Calculated properties

Hf2SnS6, neutral Sn-on-S antisite (next to 2 Hf and 1 Sn) in a sheet, 27-atom cell
functional: r2SCAN
remark: doubtful: the k-points may have missed a band edge, or a crossing of bands
electron affinity: 5.41 eV

SnGeCSi2 (Cm)
functional: r2SCAN
remark: doubtful: the cell and its end members may not have kept one structure
mixing energy relative to SnGe2Si2 and SnC2Si2 in the Cm structure: 73.27 meV/atom

PdNiGe (Pmn21), (100) surface, 3.9 Å film
functional: r2SCAN
remark: doubtful: it includes the strain energy of another functional's geometry
surface energy: 1.48 J m-2

ZnMg2O3 (No. 71), O-site Cl (site 1 of 2), 1 in 15
functional: PBEsol
lattice parameter a: 3.058 Å
unit-cell edge length b: 4.323 Å
c: 9.190 Å
average nearest-neighbor distance at the 6-coordinate dopant site: 2.400 Å
lattice volume change on a per-atom basis: 6.881 %

MoTaN2 (No. 164), neutral Ta-on-Mo antisite defect, 36-atom cell
functional: PBE
average outward relaxation of the first-neighbor shell around the defect: -0.003 Å
max. displacement of host atoms: 0.033 Å

Sc2YN3 (No. 164)
functional: PET-OMat-S (machine-learned potential)
C44: 131.9 GPa

AlVLi2O4 (No. 59), (1 0 0) surface, 6.1 Å film
functional: PET-OMat-S (machine-learned potential)
surface energy: 0.59 J m-2

Zn5S2SeTe2 (No. 44)
functional: PET-OMat-S+D3(BJ) (machine-learned potential)
shear modulus (VRH average): 26.43 GPa
aggregate Young's modulus Y (VRH): 69.18 GPa

NbTa3C4 (No. 187), neutral Ta-on-Nb antisite defect, 32-atom cell, from the pure elements
functional: MS2
remark: doubtful: it includes the strain energy of another functional's geometry
formation energy E_f: -0.19 eV

cuprite (red copper oxide), (1 1 1) surface, 9.8 Å film
functional: LDA
valence band maximum below the vacuum level: 5.27 eV
measured: ionisation energy = 5.78 eV ((111) face, 90 K, 6 eV laser photoemission)

SnPbTe2 (No. 12), (0 1 0) surface, 6.9 Å film
functional: r2SCAN+rVV10
E_vac − EF: 4.48 eV

Cd4As2S (P3m1), (11-20) surface, 8.9 Å film
functional: PBE
electron affinity: 4.08 eV

zirconium monogermanide (No. 194)
functional: AM05
remark: doubtful: it includes the strain energy of another functional's geometry
ΔEf: -0.59 eV atom⁻¹

B2 RuSc, Sc-site Ta, 1 in 16
functional: PBEsol
lattice parameter a: 3.166 Å
average nearest-neighbor distance at the 8-coordinate dopant site: 2.679 Å
lattice volume change on a per-atom basis: -0.207 %

NaNbSeS (P-6m2)
functional: LDA
ΔEf: -1.26 eV atom⁻¹

SnGeSTe (No. 160), neutral Ge-on-Sn antisite defect, 28-atom cell, from the pure elements
functional: r2SCAN+rVV10
formation energy E_f: 0.55 eV

AuPd (No. 166), neutral O at an interstitial site, 32-atom cell
functional: PBE
electronic density of states near the Fermi level (within about 0.4 eV): 0.659 states/eV per atom

ZnAu (No. 194), (10-10) surface, 13.6 Å film
functional: PBEsol
mean nearest-neighbour (NN) spacing: 2.580 Å
film thickness measured between the outermost atomic centers: 11.67 Å
minimum atomic pair distance r_min: 2.517 Å

thallium vanadium sulfide (No. 217), S-site N, 1 in 16
functional: PBE
remark: doubtful: it includes the strain energy of another functional's geometry
substitution energy: 2.67 eV

InSc5N5Sb (P3m1), Mg substituting for Sc (site 5 of 5), 1 in 15
functional: PBEsol
electronic density of states near the Fermi level (within about 0.4 eV): 0.166 states/eV per atom

ZrTi3Si8 (Amm2), As substituting for Si (next to 2 Si, 4 Ti and 2 Zr), 1 in 24
functional: LDA
electronic density of states near the Fermi level (within about 0.4 eV): 0.336 states/eV per atom

Co3Ir2 (No. 71), (0 0 1) surface, 12.9 Å film
functional: r2SCAN
remark: doubtful: it includes the strain energy of another functional's geometry
surface energy: 2.71 J m-2

alpha-cristobalite silicon(IV) oxide, (1 0 0) surface, 7.5 Å film
functional: BKS (force field)
surface energy: 1.82 J m-2
measured: SiO2 (amorphous): mean surface energy = 0.26 J/m² (296 K, total surface energy (enthalpy), heat of solution)

Sc4InGa (P-6m2)
functional: PBE
ΔEf: -0.41 eV atom⁻¹

SiSn (No. 194), (0001) surface, 13.8 Å film, hydrogen-capped
functional: PBEsol
electron affinity: 4.08 eV

MoSeTe (No. 164), 2D slab, 3 layers
functional: HSE06@PBE
calculated electronic band gap: 1.00 eV

LiNaGeTeO6 (No. 146)
functional: PBEsol
static εr: 8.8

wurtzite aluminium arsenide (No. 186), neutral vacancy on the As sublattice, 36-atom cell, As-rich
functional: MACE-MPA-0 (machine-learned potential)
formation energy E_f: 3.58 eV

Mg4ZnO5 (R-3m), neutral O vacancy (site 2 of 3), 40-atom cell
functional: PBE
average outward relaxation of the first-neighbor shell around the defect: 0.015 Å
max. displacement of host atoms: 0.017 Å

Al2In6N7As (No. 8)
functional: r2SCAN
electronic density of states near the Fermi level (within about 0.4 eV): 0.055 states/eV per atom

Sn2S3Se (No. 44)
functional: HSE06@PBE
calculated largest eigenvalue gap in the neighborhood of the Fermi level: 1.413 eV
calculated energy separation between the highest filled and lowest empty states: 1.413 eV

AlGa2ScO6 (No. 146), neutral Al-on-Sc antisite defect, 40-atom cell, from the pure elements
functional: rev-vdW-DF2
remark: doubtful: it includes the strain energy of another functional's geometry
formation energy E_f: 1.12 eV